Computed values

NbMoO₄ [C2/m] by LDA => N(E) within ~0.4 eV of EF 0.296 states/eV per atom
RhCu₃Al₈ [C2], +1.2% biaxial strain in the (001) plane by optB88-vdW => N(E) within ~0.4 eV of EF 0.361 states/eV per atom
Pt3NiGe2Si2 [Pm], -2.4% uniaxial strain along [001] by r²SCAN => N(E) within ~0.4 eV of EF 0.264 states/eV per atom, strain energy 4.266 meV/atom, tension-positive uniaxial stress -3.882 GPa
Mn₂InSb [P-6m2] by rSCAN => N(E) within ~0.4 eV of EF 0.629 states/eV per atom, near-EF spin polarization -13.17 %, largest local magnetic moment (spin contribution) 2.858 μB
Mo₃ReS₈ [Imm2], +0.75% uniaxial strain along [100] by rev-vdW-DF2 => N(E) within ~0.4 eV of EF 0.254 states/eV per atom, strain energy 0.588 meV/atom, tension-positive uniaxial stress 1.120 GPa
Ta3Mo3C4 [P3m1], -0.8% biaxial strain in the (0001) plane by LDA => N(E) within ~0.4 eV of EF 0.479 states/eV per atom
NbVN₂ [Pmm2], -0.5% uniaxial strain along [100] by GGA-PBEsol => N(E) within ~0.4 eV of EF 0.188 states/eV per atom, strain energy 0.411 meV/atom, tension-positive uniaxial stress -2.607 GPa
WMoN₂ [P-6m2], P-6m2 order with 6% unlike pairs by GGA-PBE => N(E) within ~0.4 eV of EF 0.459 states/eV per atom
Ta4Nb4SiCN4 [C222], -4.5% biaxial strain in the (001) plane by GGA-PBEsol => N(E) within ~0.4 eV of EF 0.391 states/eV per atom, strain energy 89.36 meV/atom, average in-plane stress (σxx + σyy)/2 (tensile > 0) -26.68 GPa
siegenite (CoNi₂S₄), +2% biaxial strain in the (100) plane by GGA-PBE => N(E) within ~0.4 eV of EF 0.586 states/eV per atom, strain energy 6.690 meV/atom, average in-plane stress (σxx + σyy)/2 (tensile > 0) 3.674 GPa
MoCoB [Pnma], +0.5% biaxial strain in the (010) plane by LAK => N(E) within ~0.4 eV of EF 0.469 states/eV per atom
TaNbMo₂Al₁₂ [Pmmm], -1.5% biaxial strain in the (001) plane by r²SCAN => N(E) within ~0.4 eV of EF 0.372 states/eV per atom, strain energy 7.711 meV/atom, average in-plane stress (σxx + σyy)/2 (tensile > 0) -5.470 GPa
Nb₂CrCo₃ [P6₃/mmc] by r²SCAN => N(E) within ~0.4 eV of EF 1.139 states/eV per atom
MnFeNi₂ [Pmmm], +1.5% biaxial strain in the (010) plane by GGA-PBEsol => N(E) within ~0.4 eV of EF 0.943 states/eV per atom, largest local magnetic moment (spin contribution) 2.930 μB, strain energy 3.453 meV/atom, average in-plane stress (σxx + σyy)/2 (tensile > 0) 3.357 GPa
Pt₇NiGe₄Si₄ [Pm], +0.5% biaxial strain in the (001) plane by GGA-PBE => N(E) within ~0.4 eV of EF 0.289 states/eV per atom, strain energy 0.478 meV/atom, average in-plane stress (σxx + σyy)/2 (tensile > 0) 1.061 GPa
Sc₅YN₆ [C2/m], +1% uniaxial strain along [100] by GGA-PBEsol => N(E) within ~0.4 eV of EF 0.042 states/eV per atom, strain energy 1.276 meV/atom, tension-positive uniaxial stress 3.437 GPa
Fe₂CoPd [Pmmm], -1% biaxial strain in the (010) plane by GGA-PBEsol => N(E) within ~0.4 eV of EF 0.797 states/eV per atom, near-EF spin polarization -57.80 %, largest local magnetic moment (spin contribution) 2.787 μB, strain energy 1.223 meV/atom, average in-plane stress (σxx + σyy)/2 (tensile > 0) -1.798 GPa
MoCrB₄ [P6/mmm], +1.5% uniaxial strain along [1-100] by GGA-PBE => N(E) within ~0.4 eV of EF 0.452 states/eV per atom, largest local magnetic moment (spin contribution) 1.940 μB, strain energy 2.968 meV/atom, tension-positive uniaxial stress 7.664 GPa
Au₂CuSn₃ [Cm], -2% biaxial strain in the (010) plane by LDA (remark: doubtful) => N(E) within ~0.4 eV of EF 0.365 states/eV per atom
beta-pyrochlore CsOs₂O₆ by GGA-PBE => N(E) within ~0.4 eV of EF 0.603 states/eV per atom
Pt₅SSe₅Te₄ [P3m1], -3% biaxial strain in the (0001) plane, other dimensions held by PBE+D3(BJ) => N(E) within ~0.4 eV of EF 0.337 states/eV per atom, strain energy 30.34 meV/atom, average in-plane stress (σxx + σyy)/2 (tensile > 0) -8.101 GPa
IrNi₇Si₈ [Cm], at 2 GPa by GGA-PBEsol => N(E) within ~0.4 eV of EF 0.262 states/eV per atom
SnGeSi₄As₈ [Pm] by optB88-vdW => N(E) within ~0.4 eV of EF 0.267 states/eV per atom
TiPtSi [Pnma], on the lattice of ZrPtSi by GGA-PBE => N(E) within ~0.4 eV of EF 0.575 states/eV per atom, G_VRH 68.02 GPa, polycrystalline Young's modulus (Hill) 170.8 GPa
SnMo₂ReS₈ [P3m1] by PBE+D3(BJ) => N(E) within ~0.4 eV of EF 0.262 states/eV per atom
NbWS₃Se [C2/m], +0.75% biaxial strain in the (100) plane by PBE+D3(BJ) (remark: doubtful) => N(E) within ~0.4 eV of EF 0.460 states/eV per atom
Pt3PdSi2 [Amm2], +2% biaxial strain in the (010) plane by WC => N(E) within ~0.4 eV of EF 0.189 states/eV per atom
Sc₃C₂F [P-3m1], P-3m1 order with 17% unlike pairs by GGA-PBEsol => N(E) within ~0.4 eV of EF 0.516 states/eV per atom, energy per atom referenced to the P-3m1-ordered phase with 33% unlike pairs 306.7 meV/atom
PdCrO2 [C2/m], -1.5% uniaxial strain along [010] by r²SCAN => N(E) within ~0.4 eV of EF 0.152 states/eV per atom, largest local magnetic moment (spin contribution) 2.239 μB; vs experiment: unstrained PdCrO2 (delafossite, R-3m): ordered moment 2.2 μB (single crystal, for Cr, 2 K, single-crystal neutron diffraction)
MnFePtNi [Pmm2], -1.5% biaxial strain in the (001) plane, other dimensions held by GGA-PBEsol => N(E) within ~0.4 eV of EF 1.010 states/eV per atom, largest local magnetic moment (spin contribution) 3.323 μB
CsCl-type HgMn [Pm-3m] by revPBE => N(E) within ~0.4 eV of EF 0.572 states/eV per atom, largest local magnetic moment (spin contribution) 3.765 μB; vs experiment: ordered moment 3.7 μB (powder, for Mn, neutron diffraction)
Fe2CoNi [P4/mmm] by LDA => N(E) within ~0.4 eV of EF 1.328 states/eV per atom, near-EF spin polarization -1.21 %, largest local magnetic moment (spin contribution) 2.483 μB